Ba2UO2(PO4)2 (P-1): calculated and measured properties

### Volume
| source | value | notes |
|---|---|---|
| lab | 15.52 Å³/atom | 293 K, diffraction |
| r²SCAN | 15.89 Å³/atom | calculated |